{"formula": "ordered LiAl0.5Ga0.5O2", "sg": "C2221", "xc": "PBE", "mean electron effective mass [m_e]": 0.45}
{"formula": "ScNbC2", "sg": "R-3m", "xc": "PET-OMat-S (machine-learned potential)", "formation energy [eV/atom]": -0.6}
{"formula": "Hf2TiC3", "sg": "P2/m", "xc": "PBEsol", "density of states within about 0.4 eV of the Fermi level [states/eV per atom]": 0.154}
{"formula": "ordered Sn0.5Ge0.5O2", "sg": "P-421m", "case": "(1 0 0) surface plane, 9.3 Å film", "xc": "PBE0@PBE", "calculated smallest direct gap [eV]": 3.732}
{"formula": "BaSrTiSnO6", "sg": "Pmmm", "xc": "PBEsol", "density [g/cm³]": 6.249, "mean distance to the nearest neighbour [Å]": 2.145, "lattice constant a [Å]": 4.026, "lattice constant b [Å]": 5.661, "lattice constant c [Å]": 5.684, "mean distance from Ba to its 12 nearest neighbours [Å]": 2.856}
{"formula": "TiP (titanium phosphide)", "sg": "P63/mmc", "case": "(11-20) surface plane, 8.6 Å film", "xc": "PBEsol", "surface energy [J/m2]": 2.0}
{"formula": "CoPdNi", "sg": "P-3m1", "case": "Zn_Co center, 12.5% Zn", "xc": "PBEsol", "density of states within about 0.4 eV of the Fermi level [states/eV per atom]": 1.277, "spin polarisation near the Fermi level [%]": -65.60, "net spin moment of the cell [μB]": 19.23, "largest spin moment on one atom [μB]": 1.799}
{"formula": "InAlN2", "sg": "P3m1", "xc": "PBEsol", "shear modulus (Hill average) [GPa]": 75.44, "Young's modulus (Hill average) [GPa]": 195.9, "elastic constant C11 [GPa]": 262.5, "elastic constant C12 [GPa]": 109.6, "elastic constant C13 [GPa]": 96.70, "elastic constant C33 [GPa]": 331.7}
{"formula": "Pb4SnS5", "sg": "I4/mmm", "case": "(1 0 0) surface plane, 8.5 Å film", "xc": "HSEsol", "calculated band gap [eV]": 1.7, "experiment": "bulk Pb0.8Sn0.2S (alloy, Pnma): band gap 1.22 eV (295 K, diffuse reflectance)"}
{"formula": "ordered Ge0.5SiSn0.5C", "sg": "P3m1", "case": "P_C center (next to 4 Si), 1 in 8", "xc": "PBEsol", "substitution energy [eV]": -1.1}
{"formula": "Ti2PtNiSi2", "sg": "Pmc21", "case": "(010) surface, 7.2 Å film", "xc": "r2SCAN", "work function [eV]": 4.3}
{"formula": "ordered Si2.5Ge0.5N4", "sg": "Cc", "xc": "PBEsol", "formation energy [eV/atom]": -1.1}
{"formula": "orthorhombic tridymite (silica)", "sg": "C2221", "case": "(1 1 0) surface plane, 13.1 Å film", "xc": "HSE06@PBE", "electron affinity [eV]": 4.1, "experiment": "SiO2 (amorphous): electron affinity 0.9 eV (300 K, approximate)"}
{"formula": "RhIrO4", "sg": "Cmmm", "case": "neutral V_O center (next to 1 Ir and 2 Rh), 24-atom cell", "xc": "PBE", "mean outward shift of the defect site's first shell of neighbours [Å]": -0.064, "largest shift of a host atom [Å]": 0.065}
{"formula": "NiAg3", "sg": "Pm-3m", "case": "(1 1 1) surface plane, 9.2 Å film", "xc": "EAM (force field)", "surface energy [J/m2]": 1.0}
{"formula": "ordered Si0.5Ge0.5", "sg": "Ama2", "case": "(1 0 0) surface plane, 3.9 Å film, hydrogen-capped", "xc": "PBE0@PBE", "ionization energy [eV]": 5.7}
{"formula": "GaAl2P3", "sg": "P3m1", "case": "(11-20) surface plane, 7.7 Å film", "xc": "PBE", "ionization energy [eV]": 5.7}
{"formula": "chalcopyrite lithium indium telluride", "case": "(1 1 0) surface plane, 11.5 Å film", "xc": "PBE", "surface energy [J/m2]": 0.3}
{"formula": "ordered In0.75Ga0.25N", "sg": "Cm", "case": "(0 1 0) surface plane, 6.9 Å film", "xc": "PBEsol+D3(BJ)", "ionization energy [eV]": 5.4}
{"formula": "Cu2Sb-type manganese aluminum germanide", "case": "(0 0 1) surface plane, 5.8 Å film", "xc": "PBEsol", "mean distance to the nearest neighbour [Å]": 2.599, "distance between the film's outermost nuclei [Å]": 3.654, "shortest distance between two atoms [Å]": 2.571}
{"formula": "Sn2Sb2Te5", "sg": "Cm", "xc": "PBEsol", "shortest distance between two atoms [Å]": 2.934}
{"formula": "ullmannite-type PdSbSe", "case": "S_Se center, 1 in 8", "xc": "PBEsol", "density of states within about 0.4 eV of the Fermi level [states/eV per atom]": 0.392}
{"formula": "wurtzite indium antimonide", "sg": "P63mc", "case": "(11-20) surface plane, 4.6 Å film", "xc": "PET-OMAD-S (machine-learned potential)", "surface energy [J/m2]": 0.4}
{"formula": "YNbSe4", "sg": "P2/m", "xc": "PBE+D3(BJ)", "density of states within about 0.2 eV of the Fermi level [states/eV per atom]": 0.182}